r²SCAN+D4 predicts that Cu2ZnBr2Cl2 (Fmm2) has a volume of 23.0 Å³/atom.
r2SCAN gives TiTaB (Fmmm, orthorhombic) a volume of 13.1 Å³/atom.
r2SCAN predicts that sodium hydrosulfide (NaHS) (R3m, rhombohedral) has a volume of 17.1 Å³/atom.
r2SCAN gives PbTh₂ON (I4̄m2, tetragonal) a volume of 22.2 Å³/atom.
r2SCAN gives AcRu₂In₂B (P3, trigonal) a volume of 21.9 Å³/atom.
r2SCAN gives K₂Au₃ (Immm, orthorhombic) a volume of 27.0 Å³/atom. When K2Au3 (Immm) is measured, the volume is 27.04 Å³/atom (diffraction).
r2SCAN predicts that GaNbO4 (C2/m) has a volume of 12.4 Å³/atom. In experiments on GaNbO4 (C2), the volume is 12.59 Å³/atom (diffraction).
r2SCAN gives ZrIn₃ (I4/mmm, tetragonal) a volume of 22.4 Å³/atom.
r2SCAN predicts that alpha-tin tungstate has a volume of 13.8 Å³/atom. In the lab, it shows a volume of 13.65 Å³/atom (diffraction).
PBE gives Li₅Ir₂AlSi₂ (R3̄m, rhombohedral) a volume of 14.4 Å³/atom.
r2SCAN predicts that Ta₃MoC₄ (P3m1, trigonal) has a volume of 11.2 Å³/atom.
r2SCAN gives YFe₂SiC (Cmcm, orthorhombic) a volume of 13.6 Å³/atom.